Calculated properties

tricalcium tungstate (space group C2/m), +3% [100] uniaxial strain, lateral dimensions fixed
functional: DFT (PBEsol)
calculated lowest direct bandgap: 3.067 eV

CdMgZnSSe₂ (space group Cc)
functional: DFT (PBEsol)
K0: 58 GPa

HfTaCSb (space group P6₃mc)
functional: BEEF-vdW
heat of formation: -0.5 eV/atom

Cd4S3Se (space group Amm2)
functional: DFT (PBEsol)
softest optical mode frequency at q = 0 (negative if unstable): 36.05 1/cm
orientation-averaged phonon thermal conductivity at room temperature: 8.710 W/(m·K)
orientation-averaged phonon thermal conductivity at room temperature for isotopically pure material: 8.960 W/(m·K)

NaLi₂Lu₃S₆ (space group C2/m)
functional: DFT (PBEsol)
direction-averaged optical dielectric constant: 5.971
isotropically averaged refractive index n(λ → ∞): 2.444

distrontium germanide (space group Fm3̄m), -1% [111] uniaxial strain
functional: MN12-SX
calculated VBM–CBM gap: 0.8 eV

Ti4TaWAl6 (space group C2/m)
functional: HSE06 hybrid DFT
calculated VBM–CBM gap: 0.0 eV

MgYAgAu (space group I4/mmm)
functional: OFR2
heat of formation: -0.5 eV/atom

YZn₅ (space group P6/mmm)
functional: r2SCAN meta-GGA
atomic volume: 17 Å3/atom
lab value: volume = 17.00 Å³/atom (diffraction)

Ga2AlAs3 (space group I-4m2), +1% biaxial strain in the (001) plane
functional: N12
atomic volume: 23 Å3/atom

InGa₃AlSb₅ (space group R3m), under biaxial strain of -2% in the (0001) plane
functional: GAM
softest optical mode frequency at q = 0 (negative if unstable): 30.97 1/cm

BeZnTe₂ (space group P4̄m2), -1.6% [110] uniaxial strain
functional: HSE06 hybrid DFT
calculated VBM–CBM gap: 2.4 eV

Na₂H₂ClF₃ (space group Pm)
functional: DFT (PBEsol)
remark: doubtful
hole effective mass (harmonic mean over directions): 1.811 m0

hafnium germanate (space group I4₁/amd)
functional: DFT (PBEsol)
hole effective mass (harmonic mean over directions): 2.378 m0
VRH shear modulus G: 89.65 GPa
Young's modulus (Voigt–Reuss–Hill average): 235.8 GPa
elastic modulus C11: 374.6 GPa
elastic modulus C12: 80.58 GPa
elastic modulus C13: 143.2 GPa

8H-zinc(II) sulfide, under biaxial strain of -0.8% in the (112̄0) plane
functional: HSE06 hybrid DFT
calculated VBM–CBM gap: 3.4 eV
lab value: unstrained ZnS (8H, P63mc): band gap = 3.83 eV

WMo₃SSe₇ (space group P3m1)
functional: GFN1-xTB (tight binding)
remark: doubtful: it relaxed to a cell whose proportions differ from the given one's by over 8%
softest optical mode frequency at q = 0 (negative if unstable): 12.16 1/cm